We ran PBEsol+DMFT on NbW₃ in No. 71 and found that its maximum long-time d-shell magnetic moment in the paramagnetic phase is 0.075 μB, its maximum short-time (τ = 0) d-shell moment is 1.699 μB and its m*/m_band is 1.019.
We ran DFT (PBEsol) on CeSeCl in No. 129 and found that its net magnetization is 0.32 μB per atom.
We ran TM on americium oxybromide in No. 129 (remark: doubtful) and found that its density of electronic states g(E) within roughly 0.4 eV on either side of the Fermi level is 1.325 states/eV per atom and its electron spin polarization in an energy window around EF is 100 %.
When Ir₃Co in No. 139 is calculated with DFT (PBEsol), the a is 3.745 Å, the cell parameter along the c axis is 7.513 Å, the density is 20.03 g/cm^3, the average nearest-neighbor distance ⟨dNN⟩ is 2.648 Å and the mean bond length at the Ir site for 12-fold coordination is 2.651 Å.
We ran r2SCAN+SOC on YLu in No. 187 (1/1 SL) and found that its formation energy is 0.01 eV/atom.
We ran BLYP on LaPdGa₂ in No. 63 (remark: doubtful: it includes the strain energy of another functional's geometry) and found that its formation energy is -0.71 eV/atom.
We ran DFT (PBEsol) on Yb₂Eu₂Bi₂O in No. 139 (1/1 SL) (remark: 4f levels left out) and found that its calculated bandgap is 0.00 eV.
When Pd₃Pt₃Cu₄ in No. 10 (1/1 SL) is calculated with r2SCAN+D3(BJ)-ATM, the formation energy is -0.05 eV/atom.
When a sheet of HfBiTe (two layers, turned 180°, Te over Bi) is calculated with N12-SX, the density of electronic states g(E) within roughly 0.2 eV on either side of the Fermi level is 0.350 states/eV per atom.
When V₂FeRu in No. 51 (2/2 SL) is calculated with DFT (PBEsol), the net magnetization is 0.31 μB per atom.
We ran PET-OMat-S (machine-learned potential) on Fe₂CoGa₄ in No. 139 and found that its cell volume per atom is 13.4 A^3/atom.
We ran DFT-LDA on a 2D form of cadmium bromide (bilayer, parallel stacking, Br above subsurface Br) and found that its electron affinity χ is 4.28 eV.
When HfPdSi in No. 62 is calculated with HISS, the calculated bandgap is 0.00 eV.
When HfNiGe in P-6m2 is calculated with WC, the density of electronic states g(E) within roughly 0.4 eV on either side of the Fermi level is 0.502 states/eV per atom.
When PtSnO in No. 29 is calculated with MACE-MPA-0 (machine-learned potential), the cell volume per atom is 16.6 A^3/atom.
When TiNb₂ in No. 63 is calculated with DFT (PBEsol), the cell volume per atom is 17.1 A^3/atom.
When RbAgC₂ in No. 131 is calculated with DFT (PBEsol) (remark: doubtful), the direction-averaged hole mass mh (harmonic mean) is 1.084 m_0.
When TiNiIn in No. 194 is calculated with DFT-LDA (remark: doubtful: it includes the strain energy of another functional's geometry), the formation energy is -0.26 eV/atom.
We ran MACE-MPA-0 (machine-learned potential) on Zr2Sc2Co3Ga in P4mm (2 + 2 superlattice) and found that its B0 is 110 GPa.
We ran r2SCAN meta-GGA on D022 NbPd₃ and found that its cell volume per atom is 15.3 A^3/atom. Experimentally, NbPd3 (I4/mmm) has a volume of 15.01 Å³/atom (diffraction).
We ran MACE-MPA-0 (machine-learned potential) on Y₅C in No. 166 and found that its formation energy is -0.15 eV/atom.
When TiRh₃ in No. 221 is calculated with HSE06 hybrid DFT, the density of electronic states g(E) within roughly 0.4 eV on either side of the Fermi level is 0.583 states/eV per atom.
We ran Stillinger-Weber (force field) on ordered ZnS₀.₅Se₀.₂₅Te₀.₂₅ in No. 82 and found that its elastic tensor component C44 is 41.88 GPa, its Poisson's ratio (Hill) is 0.313, its polycrystalline longitudinal sound velocity is 5.149 km s⁻¹, its transverse elastic wave velocity in the polycrystal is 2.687 km s⁻¹ and its ΘD (elastic) is 315.6 K.
When Nb₂Pd₃Pt₃ in No. 59 (2/2 SL) is calculated with r2SCAN+D3(BJ), the cell volume per atom is 15.2 A^3/atom.